| compound | space group | system | method | result | experiment |
|---|---|---|---|---|---|
| SiSe | Pnma | no spin | r²SCAN+rVV10 | formation energy per atom -0.15 eV per atom | - |
| GaY(010) surface | Cmcm, no. 63 | - | r2SCAN meta-GGA | r2SCAN-calculated hydrogen adsorption energy ΔE_H -0.20 eV; r2SCAN-calculated nitrogen adsorption energy ΔE_N -1.42 eV; hydrogen adsorption energy minus nitrogen adsorption energy with the r2SCAN meta-GGA functional 1.21 eV | - |
| Ga11CrNb18 | C2, no. 5 | - | r2SCAN meta-GGA | density ρ 8.22 g/cm³; E_compound − E_competing phases 53 meV/atom; energy of cohesion 5.37 eV per atom; total DOS at the Fermi energy 0.41 per eV per atom | - |
| SbSe | Cmce, no. 64 | - | r²SCAN+D4, harmonic | lowest optical phonon frequency ω_opt(Γ) in r2SCAN (< 0 if imaginary) 19 1/cm; highest zone-centre mode frequency from r²SCAN, neglecting LO–TO splitting 222 1/cm; lowest cell-doubling phonon frequency (r2SCAN, negative if imaginary) 10 1/cm; largest-magnitude imaginary frequency in the r2SCAN phonon spectrum (shown as negative, 0 if none) 0 1/cm; r²SCAN maximum phonon frequency ω_max 235 1/cm; avg. phonon freq. (DFT, r2SCAN) 115 1/cm | - |
| Mg4TeSe3(10-116) surface | R3m, no. 160 | atoms: as cut | r2SCAN meta-GGA | ionization potential (semilocal DFT) 4.60 eV; χ (semilocal DFT) 2.39 eV | - |
| Si2BAs | I-42d | interstitial H | the study of a defect (r²SCAN, against HSE06's band edges) | defect formation energy for a midgap Fermi level, minimized over the allowed atomic chemical potentials 1.71 eV | - |
| Ti2ScN2 | C2/m, no. 12 | - | r2SCAN meta-GGA | formation energy per atom -1.66 eV per atom | - |
| wurtzite-stannite Cu2CdGeS4 | Pmn21 | - | r²SCAN+rVV10, averaged at 300 K | ⟨mh*⟩ 1.00 m0 | - |
| Y4Te2Br3 | P-3m1, no. 164 | - | optB86b-vdW | magnetic moment per atom 0.00 μ_B/atom | - |
| Ni(NO3)2·2H2O | P2_1/c, no. 14 | - | r²SCAN+U+rVV10 | density ρ 2.68 g/cm³; E_compound − E_competing phases -7 meV/atom | - |
| Ta2Ba2O7 | Cmcm, no. 63 | - | r2SCAN meta-GGA | cell volume per atom 14.8 Å³ per atom | - |
| SnIn2O5 | Pnnm, no. 58 | - | r²SCAN, averaged at 300 K, over all directions | ⟨mh*⟩ 1.97 m0 | - |
| HfZr3C2 | R-3m | - | r2SCAN meta-GGA | cell volume per atom 17.2 Å³ per atom | - |
| Ca7MnZr8B16O48 | R-3, no. 148 | - | r2SCAN meta-GGA | elastic shear modulus 59 GPa; elastic modulus 153 GPa | - |
| NbNd2KO6(001) surface | C2/m, no. 12 | - | r2SCAN meta-GGA | surface energy per unit area 0.55 J m⁻² | - |
| stannum indium sulfide | R3m, no. 160 | - | r²SCAN+rVV10 | magnetic moment per atom 0.00 μ_B/atom | - |
| Ba8Sr7TcO2(O2)15 | P1 | (-111) surface | r2SCAN meta-GGA | surface energy per unit area 0.43 J m⁻² | - |
| TaAlSrBaO6 | F-43m, no. 216 | - | DD-r²SCANH with spin-orbit coupling | computed bandgap energy 6.11 eV | - |
| cadmoselite (cadmium selenide) | - | - | HSE06 hybrid DFT | cell volume per atom 29.0 Å³ per atom | volume 28.05 Å³/atom (diffraction) |
| MoSmO4Br | C2/m, no. 12 | - | r²SCAN+rVV10 | cell volume per atom 18.4 Å³ per atom | - |
| A-site-ordered perovskite V4Mn3CaO12 | - | - | r2SCAN meta-GGA | formation energy per atom -2.57 eV per atom | - |
| CdAg2SiS4 | Pmn2_1, no. 31 | - | HSE06 hybrid DFT | computed bandgap energy 2.21 eV | band gap 2.56 eV (powder, diffuse reflectance) |
| Ca2MoO4 | Pbca | - | HSE06 hybrid DFT | clamped-ion dielectric permittivity ε(∞) 4.54; frequency of the lowest Γ-point optical mode 84 1/cm; highest Γ-point phonon frequency including LO–TO splitting 746 1/cm | - |
| Ru3Ta | P-6m2, no. 187 | - | revTPSS | density ρ 13.91 g/cm³; total DOS at the Fermi energy 1.01 per eV per atom | - |